Within GGA-PBEsol, S replacing Cl (site 1 of 2) in ReRb2FCl5 (space group I4mm, no. 107) (1 in 20) is found to have a net spin moment of the cell of 9 μB and a largest spin moment on one atom of 1.502 μB.

Within HSE, a (001)-cut slab of Al2Cr (about 12 Å thick) is found to have a density of states within about 0.2 eV of the Fermi level of 0.357 states/eV per atom, a spin polarisation near the Fermi level of -14.65 % and a largest spin moment on one atom of 3.652 μB.

ordered Sn0.25Ge0.75 (space group Cm, no. 8) was studied in HSE, where its density of states within about 0.4 eV of the Fermi level equals 0.036 states/eV per atom.

Within PET-MAD-S 1.6 (machine-learned potential), a neutral Ta-on-Al antisite in AlWTa2 (space group P4/mmm, no. 123) (32-atom cell, from the pure elements) is found to have a formation energy of 0.2 eV.

Bi2PtSc6 (space group P31m, no. 157) was studied in OFR2, where its density of states within about 0.4 eV of the Fermi level equals 1.156 states/eV per atom.

the (11-20) Cu2CaS2 surface (space group P-3m1, no. 164) (15.4 Å film) was studied in DFT-LDA, where its electron affinity equals 3.3 eV.

When CuAlSe2 (I-42d) is measured, the band gap is 2.74 eV (single crystal, 77 K, photoreflectance A exciton). Within evGW0@r2SCAN, chalcopyrite copper aluminium diselenide (space group I-42d, no. 122) is found to have a computed widest gap near the Fermi level of 1.855 eV and a computed gap between filled and empty levels of 1.855 eV.

Within r²SCAN, Zr substituting for Hf in HfMnAu4 (space group P4/mmm) (1 in 4) is found to have a substitution energy of 0.0 eV.

Within GGA-PBEsol, Al6OsReU4 (space group P-3m1, no. 164) is found to have a density of states within about 0.4 eV of the Fermi level of 1.622 states/eV per atom, a spin polarisation near the Fermi level of 41.01 %, a highest zone-centre vibration of the computed cell of 483.7 cm⁻¹ and a largest spin moment on one atom of 1.814 μB.

Within r²SCAN, Se replacing Bi in Li2Ba2SbBi (space group P-6m2, no. 187) (1 in 4) is found to have a lattice constant a of 4.912 Å, a lattice constant c of 9.194 Å, a mean distance from the doped site to its 3 nearest neighbours of 2.729 Å and a change in volume per atom of -2.584 %.

Within BEEF-vdW, Ru replacing Fe (3-fold site) in BiSnFe2O6 (space group R3, no. 146) (1 in 8) (remark: not the ground state; doubtful: it includes the strain energy of another functional's geometry) is found to have a substitution energy of 1.3 eV.

Within r2SCAN+rVV10, HfRe2S3Se2Te (space group Cm) is found to have a mean electron effective mass of 1.21 electron masses.